Task: estimate the MACE-MPA-0 (machine-learned potential) result for TaNbV2N4 (Pmm2, #25).
Answer: average volume per atom 10.0 Å³/atom

Q: What does DFT-HSE06 give for NiGa2Se4 (I-42m, #121)?
A: The average volume per atom is 24.4 Å³/atom.

Q: What does DFT-HSE06 give for Sr2MgSb2 (Cmc21, #36)?
A: The average volume per atom is 34.2 Å³/atom.

Q: What does DFT (LDA) give for MgSc2Se2Te2 (P1, #1)?
A: The average volume per atom is 30.6 Å³/atom.

Task: estimate the AM05 result for Li2SiN2 (I4/mmm, #139).
Answer: average volume per atom 14.3 Å³/atom

Task: estimate the DFT-PBEsol result for MgSc2Ta (Cmmm).
Answer: average volume per atom 21.3 Å³/atom

Q: What does DFT-PBEsol give for L12 ZrRh3 (under biaxial strain of +3.6% in the (111) plane)?
A: The average volume per atom is 15.6 Å³/atom.
When unstrained ZrRh3 (Pm-3m) is measured, the volume is 15.06 Å³/atom (diffraction).

Task: estimate the MACE-MPA-0 (machine-learned potential) result for SrPbS2O8 (P-3m1, #164).
Answer: average volume per atom 16.7 Å³/atom

Q: What does DFT (LDA) give for Au5Sn (P-1)?
A: The average volume per atom is 17.4 Å³/atom.
Experimentally, Au5Sn (R32) has a volume of 17.88 Å³/atom (diffraction).

Task: estimate the PET-OMat-S (machine-learned potential) result for HfNb2Pt (P42/mmc, #131).
Answer: average volume per atom 18.3 Å³/atom

Q: What does DFT-r2SCAN give for Sc2AgF8 (C2/m, #12)?
A: The average volume per atom is 12.6 Å³/atom.

Q: What does PBE0 give for ScZn3GaS6 (R3m, #160)?
A: The average volume per atom is 20.4 Å³/atom.

Task: estimate the rigid-ion Morse (force field) result for NiGeO3 (R-3).
Answer: average volume per atom 9.8 Å³/atom

Task: estimate the rigid-ion Morse (force field) result for Sr2ZnO3 (Pnma, #62) (under biaxial strain of +2% in the (100) plane).
Answer: average volume per atom 15.0 Å³/atom

Task: estimate the DFT-PBEsol result for RhPt (P4/mmm, #123).
Answer: average volume per atom 14.3 Å³/atom

Task: estimate the HSE06+D3(BJ) result for WHf3S8 (P-6m2).
Answer: average volume per atom 19.9 Å³/atom